Task: estimate the MACE-MPA-0 (machine-learned potential) result for LiC (space group Immm) (-2% biaxial strain in the (001) plane) (remark: without LO-TO splitting).
Answer: maximum zone-center phonon frequency (no LO-TO splitting) 1771 cm-1
Measurements on unstrained LiC (Immm) find a highest zone-centre phonon of 1872 cm⁻¹ (powder, Raman at room temperature).

Q: What does MACE-MPA-0 (machine-learned potential) give for hexagonal LiCo6Bi4 (space group P-6m2) (remark: without LO-TO splitting)?
A: The maximum zone-center phonon frequency (no LO-TO splitting) is 259 cm-1.